Within r2SCAN, Lu2Si2O7 (Fd-3m) is found to have a lattice parameter a of 9.528 Å, a theoretical density of 7.957 g/cm3, an average distance from each atom to its closest neighbor of 1.882 Å, a shortest Si–X distance (X in the first shell) of 1.814 Å and a largest Si–ligand distance in the first coordination shell of 1.814 Å. In experiments on Lu2Si2O7 (thortveitite type, monoclinic, C2/m), the density is 6.23 g/cm³.

Within MACE-MPA-0 (machine-learned potential), HfTiNb2O8 (C222) is found to have a Voigt–Reuss–Hill shear modulus of 33.09 GPa and a Young's modulus E in the Hill approximation of 91.79 GPa.

Within r2SCAN, Mn2GaSi (Pmn2_1) (spin-unpolarized) is found to have an electronic density of states near the Fermi level (within about 0.2 eV) of 1.364 states/eV per atom.

Ge3Si (Pmn21) (-0.75% uniaxial strain along [001]) was studied in PBEsol, where its largest Ge–ligand distance in the first coordination shell equals 2.469 Å.

W2MoReS8 (P3m1) (P = 4 GPa) was studied in PBE+D3(BJ), where its volumetric change equals -5.771 %.

Within GFN1-xTB (tight binding), zinc-blende GaAs (F-43m) (+2% biaxial strain in the (110) plane) is found to have an atomic volume of 25 Å^3/atom. Measurements on unstrained GaAs (F-43m) find a volume of 22.59 Å³/atom (diffraction).

Within r2SCAN, InGa2Al2As5 (Cm) (+2% biaxial strain in the (001) plane) is found to have a largest Ga–ligand distance in the first coordination shell of 2.504 Å and a perpendicular strain ε⊥ along the (001) normal of -1.490 %.

Within HSEsol, Pb3Zr2TiO9 (Pm) ((001) biaxial strain, ε = +1%) is found to have a theoretical direct band gap of 4.053 eV.

Within PBE, TaNbN2 (Imm2) is found to have an atomic volume of 11 Å^3/atom.

BaSrHfSnO6 (P4_2/mmc) was studied in PBEsol, where its formation enthalpy equals -2.9 eV atom⁻¹.

Within PET-OMAD-S (machine-learned potential), Ta2Si3C5 (I-4m2) (-0.8% biaxial strain in the (001) plane) is found to have an atomic volume of 12 Å^3/atom.

Within SevenNet-l3i5 (machine-learned potential), perovskite KMgF3 is found to have an atomic volume of 13 Å^3/atom. Experiment gives it a volume of 12.70 Å³/atom (diffraction).

CoCu2Al (R3m) was studied in PBEsol, where its ħω_p,c equals 5.118 eV, its ρ0λ averaged over transport directions equals 9.544 10⁻¹⁶ Ω m², its basal-plane ρλ equals 8.612 10⁻¹⁶ Ω m² and its ρ × λ parallel to the c axis equals 12.18 10⁻¹⁶ Ω m².

SrPCl (I4mm) was studied in MACE-MPA-0 (machine-learned potential), where its formation enthalpy equals -0.9 eV atom⁻¹.

Mg3Cd3S5Se (P3m1) (lattice parameters set to Mg3Zn3S5Se values) was studied in revPBE, where its theoretical band gap equals 1.7 eV.

A sheet of FeCl2 was studied in MS2, where its work function φ equals 5.6 eV.